DFT results

Formula, Space group, System, Theory, Remark, Volume [Å³/atom], observed
BiInS3, "C2/m, monoclinic", -, HSE06+D3(BJ), -, 23.9, -
FeGaPb, F-43m, -, rSCAN, not the ground state, 20.4, -
Ti2HfS6, "P-31m, trigonal", -, r2SCAN+D3(BJ), -, 20.2, -
SnMoS4, Cm, +4.5% biaxial strain in the (100) plane, rVV10, -, 22.7, -
PbO, "Pnma, orthorhombic", "(100) biaxial strain, ε = -3%", LDA, doubtful, 17.2, "unstrained PbO (P4/nmm): volume = 19.64 Å³/atom (2 K, diffraction)"
zinc-blende BAs, -, at p = 3 GPa, GGA-PBEsol, -, 13.3, BAs (F-43m) at ambient pressure: volume = 13.63 Å³/atom (diffraction)
AlGeS2, "R-3m, rhombohedral", -, PET-OMAD-S (machine-learned potential), -, 19.5, -
Cd2I3Cl3, "C2, monoclinic", -, GGA-PBEsol, doubtful, 42.1, -
Ca2AuP, Fm-3m, -, PET-OMat-S (machine-learned potential), -, 23.1, -
NiRaBr6, "R-3m, rhombohedral", -, PET-MAD-S 1.6 (machine-learned potential), -, 30.6, -
Al2GaSb3, "I-4m2, tetragonal", at p = 1 GPa, PET-OMat-S (machine-learned potential), -, 29.6, -
Sc3AlN4, Pm-3m, at 15 GPa, SOGGA11, -, 10.1, -